DFT results

Within HISS, a film with its surfaces parallel to the (110) planes of Ti2MoMn3 (~8 Å thick, outermost Mn replaced by Co) is found to have a work function φ of 4.48 eV.

Within HISS, the C_N defect (site 2 of 5) in monoclinic CsSrN9 [C2/c, monoclinic] (1/36 substitution) (remark: doubtful) is found to have a calculated max. energy gap near EF of 2.947 eV.

The Hf_Zr defect in trigonal ZrSn2O6 [P-31m, trigonal] (1/6 substitution) was studied in r2SCAN, where its unit-cell edge length a equals 5.265 Å, its unit-cell edge length c equals 4.574 Å, its mean dopant–neighbour distance over the 6 closest atoms equals 2.117 Å and its ΔV_atom/V_atom equals -0.184 %.

Within SevenNet-0 (machine-learned potential), HfCuGeSi [P4/nmm] is found to have a formation energy from the elements of -0.47 eV/atom.

A (11-20) slab of hexagonal RuCo2Ni [P-6m2, hexagonal] (film thickness 3.8 Å) was studied in PBEsol+DMFT, where its maximum long-time d-shell magnetic moment in the paramagnetic phase equals 1.568 μB, its maximum equal-time d-shell moment equals 1.875 μB and its mass enhancement factor equals 5.142.

Within HSE06, the (100) surface of CsCuBr3 [I4/mmm] (11.0 Å film) is found to have a calculated electronic band gap of 0.53 eV. In the lab, bulk CsCuBr3 (orthorhombic, face-sharing octahedral dimers, C2221) shows a band gap of 1.8 eV (powder, 300 K, diffuse reflectance UV-Vis).

Within AM05, the (010) surface of Sc2InAl2N5 [Imm2] (8.8 Å film) is found to have an ionization potential of 4.02 eV.

Within r2SCAN, tetragonal PdNi7 [P4/mmm, tetragonal] is found to have a single-crystal elastic constant C13 of 172.5 GPa, a single-crystal elastic constant C33 of 278.9 GPa, a single-crystal elastic constant C44 of 131.9 GPa, a largest atomic spin magnetic moment of 0.836 μB and a VRH Poisson's ratio of 0.301.

The V_N (q = 0) defect (next to 1 Al, 4 Sc and 1 Y) in orthorhombic YSc2AlN4 [Cmmm, orthorhombic] (32-atom host supercell) was studied in r2SCAN, where its calculated max. energy gap near EF equals 0.415 eV and its calculated energy gap between occupied and unoccupied states equals 0.000 eV.

A (10-11) slab of trigonal Li2ZrF6 (film thickness 12.6 Å) was studied in r2SCAN, where its electron affinity equals 3.18 eV.

Within PBEsol, the Sn_Sb defect in monoclinic FrPbSb [C2/m, monoclinic] (1/12 substitution) is found to have a density of states within about 0.4 eV of the Fermi energy of 0.258 states/eV per atom.

orthorhombic In3Al2B3P8 [P222, orthorhombic] was studied in DD-RSH-CAM, where its calculated electronic band gap equals 1.13 eV.

Within HSE06, the V_Ga (q = 0) defect (6-fold site) in rhombohedral ordered In1.5Ga1.5Se4 [R-3m, rhombohedral] (28-atom host supercell) is found to have a density of states within about 0.4 eV of the Fermi energy of 0.095 states/eV per atom.

monoclinic Cu4SiGeTe6 [Cm, monoclinic] was studied in HSEsol, where its calculated electronic band gap equals 0.00 eV.

The As_N defect (site 4 of 6) in triclinic SrMoN3 [P1, triclinic] (1/18 substitution) was studied in PBEsol, where its substitutional energy equals 2.47 eV.

orthorhombic Ru3Ga2Al [Cmmm, orthorhombic] was studied in PBEsol, where its formation energy from the elements equals -0.42 eV/atom.

A (10-10) slab of hexagonal Y3Rh2Au3 [P-62m, hexagonal] (film thickness 18.5 Å) was studied in HISS, where its density of states within about 0.2 eV of the Fermi energy equals 0.368 states/eV per atom.

A (10-10) slab of hexagonal YSc2Al6 [P6/mmm, hexagonal] (film thickness 6.7 Å) was studied in PET-OMat-S (machine-learned potential), where its γ_surf equals 1.17 J m⁻².

A (001) slab of orthorhombic Sr3MgIn [Cmcm, orthorhombic] (film thickness 5.8 Å) was studied in r2SCAN, where its work function φ equals 2.69 eV.

A (110) slab of cubic TaFe [Pm-3m, cubic] (film thickness 10.7 Å) was studied in HSE06, where its density of states within about 0.2 eV of the Fermi energy equals 0.566 states/eV per atom, its spin polarisation in the vicinity of the Fermi level equals 9.17 % and its largest atomic spin magnetic moment equals 2.327 μB.

Within OFR2, the (100) surface of TaIrO4 [C2/m] (11.9 Å film) is found to have an ionization potential of 6.17 eV.

Within r2SCAN, a (100) slab of orthorhombic Ag2GeO3 [Cmc21, orthorhombic] (film thickness 14.5 Å) is found to have a γ_surf of 0.35 J m⁻².

The Na_Nb defect in hexagonal LiNbO2 [P63/mmc, hexagonal] (1/8 substitution) was studied in r2SCAN (remark: doubtful: the moment doesn't fit the electron count, so bands are partly filled on this k-mesh), where its total spin magnetic moment of the cell equals 2.125 μB and its largest atomic spin magnetic moment equals 0.330 μB.

trigonal Hf4ZrSe5Te5 [P3m1, trigonal] was studied in LDA, where its density of states within about 0.4 eV of the Fermi energy equals 0.259 states/eV per atom.